1. blue vitriol (CuSO4·5H2O): revPBE (remark: it relaxed far from the starting structure) volume per atom 11.4 Å³ per atom [experimental value: volume 8.72 Å³/atom (diffraction)]
2. cubic boron phosphide: LAK volume per atom 11.8 Å³ per atom [experimental value: volume 11.68 Å³/atom (diffraction)]
3. strontium peroxide in I4/mmm, #139: LDA volume per atom 13.0 Å³ per atom [experimental value: volume 13.76 Å³/atom (diffraction)]
4. BaV6O11 in P63/mmc, #194: MS2 volume per atom 10.8 Å³ per atom
5. Na2O in Fm-3m: PBEsol volume per atom 14.0 Å³ per atom [experimental value: volume 14.25 Å³/atom (diffraction)]
6. rock-salt titanium nitride: PBEsol, at 300 K with vibrations, on the crystal relaxed again in that volume per atom 9.4 Å³ per atom [experimental value: volume 9.51 Å³/atom (diffraction)]
7. NaLiHSiB3O8 in P21/c, #14: revPBE+D3 volume per atom 10.0 Å³ per atom [experimental value: volume 9.90 Å³/atom (298 K, diffraction)]
8. CdSb in Pbca: r²SCAN+D3 volume per atom 28.8 Å³ per atom [experimental value: volume 28.46 Å³/atom (diffraction)]
9. tetragonal CsAuCl3 perovskite: revPBE volume per atom 38.2 Å³ per atom [experimental value: volume 30.49 Å³/atom (diffraction)]
10. red lead in P42/mbc, #135: revPBE+D3 volume per atom 18.9 Å³ per atom [experimental value: volume 18.20 Å³/atom (293 K, diffraction)]
11. cerium hexaboride in Pm-3m, #221: r²SCAN0 volume per atom 10.0 Å³ per atom [experimental value: volume 10.14 Å³/atom (298 K, diffraction)]
12. cubic lithium iodide: r²SCAN+D3 volume per atom 26.3 Å³ per atom [experimental value: volume 27.00 Å³/atom (diffraction)]
13. D024 HfPd3 in P63/mmc: PBE0 volume per atom 15.8 Å³ per atom [experimental value: volume 15.57 Å³/atom (diffraction)]
14. cubic perovskite potassium nickel trifluoride: r²SCAN volume per atom 12.9 Å³ per atom
15. lithiophilite (lithium manganese phosphate): r²SCAN+D4 volume per atom 10.6 Å³ per atom [experimental value: volume 10.81 Å³/atom (diffraction)]
16. CeNi2Al3 in P6/mmm, #191: LAK volume per atom 16.8 Å³ per atom